First-principles data

ordered Si<sub>0.5</sub>Ge<sub>0.5</sub>C (space group P4/mmm, tetragonal)
functional: DFT (PBE)
cell volume per atom: 9.5 Å³ per atom

Ag<sub>2</sub>GeS<sub>3</sub> (space group Cmc2<sub>1</sub>, orthorhombic)
functional: HSE06 hybrid DFT
calculated band gap: 1.60 eV
lab value: optical gap = 2.04 eV (extrapolated as for an indirect gap, at an unstated temperature, by diffuse reflectance, on a polycrystalline sample)

Sc9Al2InN12 (space group C2/m)
functional: DFT (PBEsol)
E<sub>f</sub>: -1.73 eV per atom

zinc-blende BP (space group F-43m), (110) surface, 11.2 Å film
functional: HSE06 hybrid DFT
IP: 6.02 eV

S<sub>6</sub>TaTe<sub>2</sub>W<sub>3</sub> (space group P3m1, trigonal)
functional: DFT (PBE)
remark: doubtful
electronic density of states near the Fermi level (within about 0.4 eV): 0.239 states/eV per atom

wolframite NiO<sub>4</sub>W
functional: DFT (PBE)
net spin moment: 0.33 Bohr magnetons per atom

As<sub>2</sub>BiGa<sub>3</sub> (space group Cm, monoclinic)
functional: r2SCAN+D3(BJ)
calculated energy gap between occupied and unoccupied states: 0.120 eV

(11-20)-oriented ClCr<sub>2</sub>N surface (space group P3m1, trigonal), film 4.7 angstroms in thickness
functional: DFT (PBEsol)
remark: doubtful: the gap is so narrow that the bands may be crossed or inverted
calculated band gap: 0.06 eV